{"compound": "Ga2AlN3", "space_group": "P3m1", "system": "under uniaxial strain of +3% in the [0001] direction", "method": "vdW-DF3-opt1", "volume [Å³/atom]": 11}
{"compound": "MgCd3O4", "space_group": "P-43m", "method": "r²SCAN", "volume [Å³/atom]": 15}
{"compound": "YbPdAu4", "space_group": "F-43m", "method": "MS1", "volume [Å³/atom]": 18}
{"compound": "TiSnS3Se", "space_group": "Pm", "system": "under 2 GPa", "method": "HSE06+D3(BJ)", "volume [Å³/atom]": 20}
{"compound": "ScRhPt2", "space_group": "P4/mmm", "method": "r²SCAN", "volume [Å³/atom]": 15}
{"compound": "Cu2Sn", "space_group": "Fm-3m", "method": "r²SCAN", "volume [Å³/atom]": 18}
{"compound": "Ruddlesden-Popper Ba2ZrO4", "space_group": "I4/mmm", "system": "at 3 GPa", "method": "rigid-ion Morse (force field)", "volume [Å³/atom]": 17, "experiment": "Ba2ZrO4 (I4/mmm) at ambient pressure: volume = 17.16 Å³/atom (diffraction)"}
{"compound": "Sr3AsIBr2", "space_group": "P4/mmm", "method": "LDA", "volume [Å³/atom]": 34}
{"compound": "CO", "space_group": "Pnma", "method": "PBEsol+D4", "remark": "doubtful: it relaxed to a cell whose proportions differ from the given one's by over 8%", "volume [Å³/atom]": 23}
{"compound": "GaAl3N2Sb2", "space_group": "P-4m2", "method": "r²SCAN", "volume [Å³/atom]": 18}
{"compound": "Na2CuBi", "space_group": "Cmcm", "method": "GGA-PBEsol", "volume [Å³/atom]": 25}
{"compound": "Si3C", "space_group": "C2/m", "system": "(001) biaxial strain, ε = -0.75%", "method": "PET-OMat-S (machine-learned potential)", "volume [Å³/atom]": 15}
{"compound": "Lu2BiAsO8", "space_group": "C2", "system": "(001) biaxial strain, ε = +2.4%", "method": "r2SCAN+rVV10", "remark": "doubtful: the cells may differ in a second way, such as a distortion that only some of them made, so their differences needn't come from the stated change", "volume [Å³/atom]": 12}
{"compound": "TiAuAl", "space_group": "P-6m2", "method": "HSE06", "volume [Å³/atom]": 16}
{"compound": "Cd2SeTe", "space_group": "P3m1", "method": "SG4", "volume [Å³/atom]": 31}
{"compound": "In2SSe2", "space_group": "Imm2", "method": "PET-MAD-S 1.6+D3(BJ) (machine-learned potential)", "volume [Å³/atom]": 28}
{"compound": "dicobalt silicide", "space_group": "P-62m", "method": "r²SCAN", "volume [Å³/atom]": 11, "experiment": "Co2Si (Pnma): volume = 10.89 Å³/atom (diffraction)"}
{"compound": "Ta5W", "space_group": "P-3m1", "system": "under 16 GPa", "method": "GGA-PBEsol", "volume [Å³/atom]": 16}
{"compound": "GeSiC2", "space_group": "P-6m2", "method": "r2SCAN+D3(BJ)", "volume [Å³/atom]": 15}
{"compound": "CaMg2Zn3", "space_group": "P4/mmm", "method": "r2SCAN+SOC", "volume [Å³/atom]": 19}
{"compound": "Rb2NaLiBr4", "space_group": "P4mm", "method": "PET-MAD-S 1.6 (machine-learned potential)", "volume [Å³/atom]": 34}
{"compound": "MgZn4SeTe4", "space_group": "Imm2", "method": "r²SCAN", "volume [Å³/atom]": 28}
{"compound": "CuP", "space_group": "Cmcm", "method": "r²SCAN", "volume [Å³/atom]": 15}
{"compound": "MoPt", "space_group": "Amm2", "method": "MACE-MPA-0 (machine-learned potential)", "volume [Å³/atom]": 16}